Computed values

According to r2SCAN+D3(BJ), Al6SSe3Te2 in No. 8 has an E_form of -0.70 eV per atom. According to revPBE, Ba2O6SnZr in No. 123 has a volume of 15.3 Å³/atom. At the PET-OMat-S+D3(BJ) (machine-learned potential) level, beta-InSe in P63/mmc (remark: without LO-TO splitting) shows a highest optical phonon frequency at Γ of 221 cm⁻¹. In the lab, it shows a highest zone-centre phonon of 226.7 cm⁻¹ (single crystal, Raman). According to rigid-ion Morse (force field), BaO6SrZr2 in No. 38 ((100) plane strained biaxially by +2.4%) (remark: doubtful) has a volume of 15.2 Å³/atom. At the PBE level, HfZrCN in P3m1 (on the lattice of HfMoCN) shows a N(E) within ~0.2 eV of E_F of 0.444 states/eV per atom, a mean magnitude of the group velocity on the Fermi surface of 4.060 10⁵ m/s, a Drude plasma energy ħω_p averaged over directions of 4.439 eV, an in-plane Drude plasma frequency of 3.786 eV, a c-axis unscreened plasma energy of 5.518 eV and an orientationally averaged ρλ figure of merit of 11.61 10⁻¹⁶ Ω m². At the PET-OMat-S (machine-learned potential) level, a free-standing 2D crystal of Bi2SSeTe (biaxial in-plane strain ε = +1.5%) shows a wavenumber of the lowest-lying optical phonon at the Brillouin zone centre (negative if imaginary) of 38.16 cm⁻¹. At the PET-MAD-S 1.6 (machine-learned potential) level, HgTeTl in No. 62 (remark: doubtful: it relaxed to a cell whose proportions differ from the given one's by over 8%) shows a wavenumber of the lowest-lying optical phonon at the Brillouin zone centre (negative if imaginary) of -88.40 cm⁻¹. According to MACE-MPA-0 (machine-learned potential), AsInO6Pb2 in No. 123 has a volume of 13.6 Å³/atom. At the PBE+D3 level, AsSb3Se3Te3 in Cm (at 4 GPa) shows a theoretical band-gap energy of 0.00 eV. At the revPBE level, 3R-CuInO2 (under biaxial strain of +2% in the (0001) plane, other dimensions fixed) shows an energy relative to the unstrained structure of 7.482 meV atom⁻¹ and a mean in-plane stress (negative in compression) of 3.808 GPa. At the HSE06@PBE level, AlGa2InO6 in No. 146 ([1-100] axis strained uniaxially by -1.5%) shows a theoretical band-gap energy of 3.99 eV. At the r2SCAN level, RbOH in Cmcm shows a direction-averaged hole mass m_h (harmonic mean) of 2.028 m_0. According to GW (G0W0 from PBE), InN2Sc in No. 166 (pressure: 2 GPa) has a theoretical direct band gap of 3.135 eV. According to LDA, O5TaV in No. 6 (pressure: 5 GPa) has a theoretical band-gap energy of 0.62 eV. According to GFN1-xTB (tight binding), TiSi4C5 in P3m1 has a bulk modulus of 192 GPa. According to PBE, C6GeSi5 in No. 156 ((0001) plane strained biaxially by -4.5%) has a volume of 9.9 Å³/atom. At the LDA level, Ca3Cl8Sn in No. 156 (remark: without LO-TO splitting) shows a highest optical phonon frequency at Γ of 296 cm⁻¹. At the PET-MAD-S 1.6 (machine-learned potential) level, In2Na2S3 in No. 12 ((010) plane strained biaxially by +1.6%) shows an energy relative to the unstrained structure of 2.602 meV atom⁻¹ and a mean in-plane stress (negative in compression) of 1.055 GPa. At the PBEsol level, RuCoNiAl3 in P4mm (on the lattice of RuIrNiAl3) shows a N(E) within ~0.2 eV of E_F of 0.441 states/eV per atom and a max. atomic spin moment m_s of 0.001 μB. At the rev-vdW-DF2 level, HfSSe3Ti in No. 156 (pressure: 3 GPa) shows a cell parameter a of 3.551 Å, a c-axis length of 11.50 Å, a density of 6.551 g/cc and a mean NN distance of 2.554 Å. At the PBE+D3(BJ) level, 1T-PtSe2 (pressure: 0.5 GPa) shows a N(E) within ~0.2 eV of E_F of 0.242 states/eV per atom, a mean magnitude of the group velocity on the Fermi surface of 4.741 10⁵ m/s, a Drude plasma energy ħω_p averaged over directions of 3.015 eV, an in-plane Drude plasma frequency of 3.177 eV, a c-axis unscreened plasma energy of 2.661 eV and an orientationally averaged ρλ figure of merit of 27.66 10⁻¹⁶ Ω m². In the lab, PtSe2 (P-3m1) shows a plasma energy of 1.09 eV (in the basal plane, at 10 K, from infrared reflectivity, on a single crystal). In the lab, PtSe2 (P-3m1) at ambient pressure shows a plasma energy of 1.09 eV (in the basal plane, 10 K, Drude-Lorentz fit to infrared conductivity). At the SCAN level, CsGaOSe in No. 25 shows a N(E) within ~0.2 eV of E_F of 0.121 states/eV per atom. According to r2SCAN, NTiW in No. 8 has a minimum first-shell distance around Ti of 2.053 Å and a maximum first-shell bond length around titanium of 2.092 Å. At the PBEsol level, AuCo2FeNi4 in No. 25 ((100) plane strained biaxially by -1%) shows a volume of 11.2 Å³/atom. According to WC, GeHfSi7Ti7 in No. 6 (pressure: 4.5 GPa) has a N(E) within ~0.4 eV of E_F of 0.387 states/eV per atom. According to SevenNet-0 (machine-learned potential), TiRe7 in P2/m (remark: without LO-TO splitting) has a highest optical phonon frequency at Γ of 256 cm⁻¹. At the HSE06@PBE level, AlGaO3 in No. 8 shows a theoretical band-gap energy of 4.76 eV. Experiment gives AlGaO3 (alloy, R-3c) a band gap of 6.45 eV (film, XPS energy-loss onset). At the r2SCAN level, AlInSb2 in No. 115 ([001] axis strained uniaxially by +2.4%) shows a volume of 32.5 Å³/atom. At the PBEsol level, InN6Sc5 in No. 123 shows an E_form of -1.70 eV per atom. At the CHGNet 0.3.0 (machine-learned potential) level, CdS3Zn2 in No. 156 ([11-20] axis strained uniaxially by +3%) shows an energy relative to the unstrained structure of 2.631 meV atom⁻¹ and a uniaxial stress (tension positive) of 1.252 GPa. According to PBE+D3, GeS2Se2Si in No. 1 (ordered P1 structure with 58% unlike-atom pairs) (remark: doubtful) has a direction-averaged hole mass m_h (harmonic mean) of 0.700 m_0. At the PET-OMat-S+D3(BJ) (machine-learned potential) level, Ga2InO6Sc in No. 146 (ordered R3 structure with 75% unlike-atom pairs) shows a volume of 11.1 Å³/atom.